DFT results

| formula | space group | system | theory | remark | mean atomic volume [Å³ per atom] | expt. |
|---|---|---|---|---|---|---|
| ordered Mg0.5Zn0.5Se | R3m, #160 | (0001) plane strained biaxially by -2.4% | PBEsol+U | - | 23 | - |
| Cu2WTiGe4 | P4mm, #99 | - | PET-OMat-S (machine-learned potential) | - | 15 | - |
| AuYO2 | R-3m, #166 | - | MACE-MPA-0 (machine-learned potential) | - | 17 | - |
| Zn2CdSTe2 | I-4m2, #119 | +3% [001] uniaxial strain | MACE-MPA-0 (machine-learned potential) | - | 29 | - |
| 33R-SiC | - | - | GGA-PBEsol | - | 10 | SiC (P3m1): volume 10.34 Å³/atom (diffraction) |
| In2O3 | Pbcn | +1.5% biaxial strain in the (001) plane | MACE-MPA-0 (machine-learned potential) | - | 13 | unstrained In2O3 (R-3c): volume 12.61 Å³/atom (diffraction) |
| CdPt2Ca2 | Immm, #71 | - | HSE | - | 23 | - |
| ZnAgLi2 | P4/mmm, #123 | pressure: 6 GPa | vdW-DF2 | doubtful: it relaxed to a cell whose proportions differ from the given one's by over 8% | 14 | - |
| HfSnSi2O8 | C2/m, #12 | - | PET-OMAD-S (machine-learned potential) | - | 10 | - |
| ordered Mg0.5Zn0.5O | P63mc, #186 | - | r²SCAN | - | 12 | - |
| Cd3Ca2Se4Te | Cm, #8 | +1.5% [100] uniaxial strain | HSE | - | 26 | - |
| KC2N2Br | C2/m, #12 | - | r²SCAN | - | 23 | - |
| CuGe2As3 | Cm, #8 | - | PET-OMat-S (machine-learned potential) | - | 23 | - |
| F | P63/m, #176 | pressure: 4 GPa | PBEsol+D3(BJ) | - | 12 | - |
| Li2TlInI4 | P2/m | - | MACE-MPA-0 (machine-learned potential) | - | 36 | - |
| TiW3 | P4/mmm, #123 | - | DFT-LDA | - | 15 | - |